Simulation summary

Q: What does the study of doping limits (r²SCAN, against HSE06's band edges) give for PrInO<sub>3</sub> perovskite?
A: The n-type Fermi-level limit below E<sub>C</sub> is 0.21 eV and the p-type doping limit above the VBM is 0.69 eV.

Q: What does r2SCAN meta-GGA give for PuPd8 (space group I4/mmm)?
A: The ρ is 12.63 g/cc, the energy relative to the most stable decomposition products is -30 meV atom⁻¹, the E<sub>coh</sub> per atom is 4.38 eV atom⁻¹ and the electronic density of states at the Fermi level N(E<sub>F</sub>) is 0.64 per eV per atom.

Task: estimate the r2SCAN meta-GGA result for a (110) slab of tetragonal CaZn<sub>3</sub>Ga (space group I4mm).
Answer: workfunction 3.91 eV

Task: estimate the the study of adsorption in HSE06+D4 (starting from r²SCAN's structures) result for a (001) slab of monoclinic Ca<sub>2</sub>LaFe<sub>2</sub>GaO<sub>8</sub> (space group Pm).
Answer: HSE06-D4 adsorption energy of OH 0.14 eV

Q: What does r2SCAN meta-GGA give for NaV2O4 (space group C2/c)?
A: The incompressibility is 84 GPa.

Q: What does G0W0 with spin-orbit coupling give for monoclinic BaB<sub>2</sub>S<sub>4</sub> (space group Cc)?
A: The calculated bandgap energy is 4.26 eV.

Q: What does r2SCAN meta-GGA give for the (211) surface of Hf3Ru4In (space group Im-3m)?
A: The surface energy is 2.59 J/m^2.

Q: What does r2SCAN meta-GGA give for monoclinic Zr<sub>2</sub>CoGe<sub>2</sub> (space group C2/m)?
A: The maximum local moment m<sub>max</sub> is 1.09 μ_B, the spontaneous magnetization is 0.00 T, the unsigned degree of spin polarisation at E<sub>F</sub> is 0.00 % and the ferromagnetic stabilization energy relative to the lowest competing magnetic order is -17 meV per magnetic atom.

Q: What does r2SCAN meta-GGA give for triclinic CuZn<sub>8</sub>Ta<sub>15</sub>N<sub>32</sub> (space group P1)?
A: The volume per atom is 11.8 Å³ per atom.

Q: What does r2SCAN meta-GGA give for the (01-12) surface of Nb6Cu7 (space group R-3m)?
A: The surface energy is 2.23 J/m^2.

Q: What does r²SCAN+rVV10 give for Li3Ba2NbN4 (space group C2/c)?
A: The modulus of rigidity (G) is 34 GPa and the modulus of elasticity in tension is 87 GPa.

Q: What does r2SCAN meta-GGA give for Chevrel-phase HgMo<sub>6</sub>Se<sub>8</sub>?
A: The volume per atom is 21.5 Å³ per atom.

Task: estimate the r2SCAN meta-GGA result for orthorhombic MnRh<sub>5</sub>Zn<sub>6</sub> (space group Immm).
Answer: volume per atom 13.5 Å³ per atom

Task: estimate the r2SCAN meta-GGA result for a (100) slab of orthorhombic UMoSi (space group Pnma).
Answer: surface energy 2.18 J/m^2

Task: estimate the r2SCAN meta-GGA result for a (10-11) slab of α-Ti.
Answer: surface energy 2.12 J/m^2
When Ti (P63/mmc) is measured, the mean surface energy is 1.7 J/m².

Q: What does r2SCAN meta-GGA give for Sr7GaRu8F48 (space group P1)?
A: The incompressibility is 42 GPa.

Q: What does r2SCAN meta-GGA give for HfSnO4 (space group Cmmm)?
A: The modulus of rigidity (G) is 104 GPa and the modulus of elasticity in tension is 268 GPa.

Task: estimate the a learned potential, at 300 K with vibrations, on a structure that the potential relaxed and DFT didn't result for spinel Ni<sub>2</sub>GeO<sub>4</sub>.
Answer: vibrationally corrected equilibrium volume at 300 K (machine learning interatomic potential) 9.91 Å³ per atom

Task: estimate the r2SCAN meta-GGA result for tetragonal Y<sub>2</sub>Pd<sub>4</sub>P<sub>3</sub> (space group I-4m2).
Answer: total magnetic moment per atom 0.00 Bohr magnetons per atom

Q: What does r2SCAN meta-GGA give for orthorhombic Ti<sub>2</sub>ZnGe<sub>3</sub> (space group Amm2)?
A: The incompressibility is 119 GPa.

Q: What does the study of a defect (r²SCAN+rVV10, against HSE06's band edges, with one trapped carrier's self-interaction removed) give for a N substitutional on S in CdI2-type SiS<sub>2</sub>?
A: The defect formation energy at mid-gap under the most favorable growth conditions is 2.46 eV.

Q: What does HSE06 hybrid DFT give for orthorhombic BaSi<sub>2</sub>?
A: The calculated smallest valence-to-conduction band separation at the same k-point is 1.34 eV and the calculated band gap with SOC is 1.22 eV.
In experiments on it, the band gap is 1.3 eV. In experiments on BaSi2 (Pnma), the smallest direct gap is 1.39 eV (film, 500 nm, 295 K, direct absorption edge from photocurrent spectrum).

Task: estimate the r2SCAN meta-GGA result for a (001) slab of orthorhombic Co<sub>2</sub>Si (space group Pnma).
Answer: adsorption energy of intact H<sub>2</sub>O (r²SCAN) -0.59 eV

Task: estimate the r2SCAN meta-GGA result for tetragonal MgHfBi (space group I4/mmm).
Answer: total magnetic moment per atom 0.00 Bohr magnetons per atom

Q: What does r2SCAN meta-GGA give for a (20-21) slab of hexagonal VAl<sub>5</sub> (space group P6<sub>3</sub>22)?
A: The surface energy is 1.46 J/m^2.

Q: What does HSE06 hybrid DFT give for La3SbO7 (space group Cmcm)?
A: The calculated smallest valence-to-conduction band separation at the same k-point is 5.01 eV.

Q: What does HSE06 hybrid DFT give for monoclinic PbZr<sub>3</sub>O<sub>7</sub> (space group P2<sub>1</sub>/m)?
A: The calculated bandgap energy is 4.25 eV.

Task: estimate the RPBE result for a (113) slab of orthorhombic LiNi<sub>2</sub>Cu<sub>3</sub> (space group Pmma) (slab: large) (remark: relaxed again to a volume 9% larger than its try's).
Answer: RPBE ΔE<sub>ads</sub>(*O) -0.556 eV

Q: What does r²SCAN+rVV10 give for orthorhombic HgZn<sub>2</sub>Te<sub>2</sub>S (space group Cmc2<sub>1</sub>)?
A: The modulus of rigidity (G) is 22 GPa and the modulus of elasticity in tension is 59 GPa.

Task: estimate the r²SCAN+U result for cubic Mg<sub>6</sub>VO<sub>8</sub> (space group Fm-3m).
Answer: modulus of rigidity (G) 95 GPa and modulus of elasticity in tension 235 GPa

Q: What does r2SCAN meta-GGA give for tetragonal Pt<sub>5</sub>ZnP (space group P4/mmm)?
A: The total magnetic moment per atom is 0.00 Bohr magnetons per atom.

Q: What does r2SCAN meta-GGA give for a (111) slab of cubic TiW<sub>3</sub> (space group Fm-3m)?
A: The surface energy is 3.34 J/m^2.